Calculated properties

SiO2 in P1, point defect Nb(Si) (site 2 of 4), 25% Nb doping by HSE06 → calculated widest DOS gap near the Fermi level E_F 3.460 eV, calculated ε(lowest unoccupied) − ε(highest occupied) 2.827 eV, net μ_spin per cell 1 μB; vs measured: undoped SiO2 (quartz, P3121): band gap 9.0 eV (approximate)
ordered PtS0.8SeTe0.2 in P3m1, neutral point defect S(Pt) (site 4 of 5), 45 atoms/cell by HSE06+D3(BJ) → calculated widest DOS gap near the Fermi level E_F 0.285 eV, calculated ε(lowest unoccupied) − ε(highest occupied) 0.285 eV
Sc4In2AlN7 in C2/m, neutral Sc-on-In antisite, 42-atom cell by HSE06 → calculated widest DOS gap near the Fermi level E_F 2.026 eV, calculated ε(lowest unoccupied) − ε(highest occupied) 2.026 eV
GaSi3C3N in Pm, Zn substituting for Ga, 1 in 4 by HSE06 → calculated widest DOS gap near the Fermi level E_F 2.846 eV, calculated ε(lowest unoccupied) − ε(highest occupied) 0.661 eV, net μ_spin per cell 1 μB, highest spin magnetic moment among all atomic sites 0.353 μB
ordered SnS1.2Se0.8 in P-3m1, neutral point defect V(S) (site 1 of 3), 45 atoms/cell by RS-DDH → calculated widest DOS gap near the Fermi level E_F 1.482 eV, calculated ε(lowest unoccupied) − ε(highest occupied) 1.482 eV; vs measured: undoped SnS1.2Se0.8 (alloy, P-3m1): optical gap 1.71 eV (300 K, piezoreflectance)
In2Ga5As6Sb in R3m, neutral point defect O(i), 42 atoms/cell by PBEsol0 → calculated widest DOS gap near the Fermi level E_F 0.982 eV, calculated ε(lowest unoccupied) − ε(highest occupied) 0.982 eV
ferroelectric RDP (RbH2PO4), neutral point defect V(H), 32 atoms/cell by HSE06 → calculated widest DOS gap near the Fermi level E_F 5.060 eV, calculated ε(lowest unoccupied) − ε(highest occupied) 1.700 eV, net μ_spin per cell 1 μB, highest spin magnetic moment among all atomic sites 0.552 μB
ordered Mg0.125Zn0.875S0.125Se0.875 in Cm by CAM-B3LYP → calculated widest DOS gap near the Fermi level E_F 5.407 eV, calculated ε(lowest unoccupied) − ε(highest occupied) 5.407 eV
MnPt3O6 in Cmmm, neutral point defect V(O) (4-fold site), 30 atoms/cell by HSEsol (remark: not the ground state) → calculated widest DOS gap near the Fermi level E_F 0.262 eV, calculated ε(lowest unoccupied) − ε(highest occupied) 0.262 eV, net μ_spin per cell 13 μB, highest spin magnetic moment among all atomic sites 4.342 μB
YAlGeO5 in Pbam, point defect Si(Al), 1-in-4 replacement by HSE06 → calculated widest DOS gap near the Fermi level E_F 4.487 eV, calculated ε(lowest unoccupied) − ε(highest occupied) 0.379 eV, net μ_spin per cell 1 μB, highest spin magnetic moment among all atomic sites 0.082 μB
RbTlI2 in R-3m, Cd substituting for Tl, 1 in 7 by HSE06 → calculated widest DOS gap near the Fermi level E_F 1.783 eV, calculated ε(lowest unoccupied) − ε(highest occupied) 1.033 eV, net μ_spin per cell 1 μB
SrO2 in Cmcm by r²SCAN50 → calculated widest DOS gap near the Fermi level E_F 7.760 eV, calculated ε(lowest unoccupied) − ε(highest occupied) 7.760 eV